First-principles data

cubic perovskite SnPbO3; HSE06@PBE; calculated VBM–CBM gap 2.70 eV; vs measured: SnPbO3 (Fd-3m): band gap = 2.8 eV (powder, UV-vis diffuse reflectance)
tetragonal ordered Mg0.5Cd0.5Te (space group #122); DFT-PBEsol; calculated VBM–CBM gap 1.50 eV
trigonal PtMnCs2I6 (space group #164); DFT-PBEsol; calculated VBM–CBM gap 0.00 eV
CdSn2ZnO4 (space group P4mm), on the lattice of MgSn2ZnO4; rVV10; calculated VBM–CBM gap 0.94 eV
tetragonal ordered FeSe0.25Te0.75 (space group #99), -4.5% uniaxial strain along [100]; DFT (LDA); calculated VBM–CBM gap 0.00 eV
orthorhombic Ni3Co2Si10 (space group #71), +2.4% uniaxial strain along [010]; optB88-vdW; calculated VBM–CBM gap 0.00 eV
hexagonal YAgO2 (space group #194), -1.5% biaxial strain in the (11-20) plane; HSE06@PBE; calculated VBM–CBM gap 4.02 eV
orthorhombic FeB2 (space group #62), +2% biaxial strain in the (010) plane, other dimensions held; DFT (LDA); calculated VBM–CBM gap 0.42 eV